Q: What does r²SCAN give for ZnCu2O4 (space group I4_1/amd)?
A: The formation energy is -0.90 eV per atom.

Q: What does r²SCAN give for Al2InPd5 (space group I4/mmm)?
A: The formation energy is -0.75 eV per atom.

Task: estimate the r²SCAN result for HgAg2SiSe2S2 (space group Pmn2_1).
Answer: formation energy -0.36 eV per atom

Q: What does r²SCAN give for ZnKP (space group P4/nmm)?
A: The formation energy is -0.54 eV per atom.

Task: estimate the r2SCAN+rVV10 result for diindium pentatelluride (In2Te5) (space group C2/m).
Answer: formation energy -0.30 eV per atom
In the lab, In2Te5 (phase not stated) shows a formation enthalpy of -175.3 kJ/mol, or -0.2596 eV/atom (298.15 K).

Q: What does r²SCAN give for Pb2OSe (space group P2_1/m)?
A: The formation energy is -0.90 eV per atom.

Q: What does r²SCAN give for barium monosilicide (BaSi) (space group Cmcm)?
A: The formation energy is -0.53 eV per atom.
As measured, it has a formation enthalpy of -100.2 kJ/mol (powder, Knudsen effusion vapour pressures).

Task: estimate the r²SCAN result for AlMnRh2 (space group Fm-3m).
Answer: formation energy -0.85 eV per atom

Q: What does r²SCAN give for Zn4Ca2Sr (space group Immm)?
A: The formation energy is -0.24 eV per atom.

Q: What does r2SCAN+rVV10 give for Rb2W3O12Te (space group P31c)?
A: The formation energy is -2.20 eV per atom.

Task: estimate the r²SCAN result for MgAg2SiSe4 (space group Pc).
Answer: formation energy -0.63 eV per atom

Task: estimate the r²SCAN result for Al2ZnGeN4 (space group I-42m).
Answer: formation energy -0.97 eV per atom

Task: estimate the r2SCAN+rVV10 result for CsSbO3 (space group Fd-3m).
Answer: formation energy -1.67 eV per atom

Q: What does r²SCAN give for Ga2Cu2La (space group I4/mmm)?
A: The formation energy is -0.48 eV per atom.

Q: What does r2SCAN+rVV10 give for GaHo3S6 (space group Cmc2_1)?
A: The formation energy is -2.03 eV per atom.

Q: What does r²SCAN give for Zr4N (space group Cmce)?
A: The formation energy is -0.83 eV per atom.

Task: estimate the r²SCAN result for CuCdAlTe3 (space group Cc).
Answer: formation energy -0.46 eV per atom

Task: estimate the HSE result for hexagonal lanthanum oxysulfide.
Answer: formation energy -3.33 eV per atom
In experiments on La2O2S (P-3m1), the formation enthalpy is -1724 kJ/mol, or -3.573 eV/atom (powder, average of compiled experimental values).

Q: What does r²SCAN give for SnCuCa (space group Imm2)?
A: The formation energy is -0.50 eV per atom.

Q: What does r2SCAN+U give for PtCuF6 (space group P-1)?
A: The formation energy is -1.68 eV per atom.

Task: estimate the r2SCAN+U result for NiCaP2O7 (space group P-1).
Answer: formation energy -2.60 eV per atom

Q: What does r²SCAN give for Al2Ga2Ca (space group I4/mmm)?
A: The formation energy is -0.41 eV per atom.

Task: estimate the HSE result for PdDy2BaO5 (space group P4/mbm).
Answer: formation energy -2.81 eV per atom

Task: estimate the r2SCAN+rVV10 result for IrBa3N3 (space group P6_3/m).
Answer: formation energy -0.67 eV per atom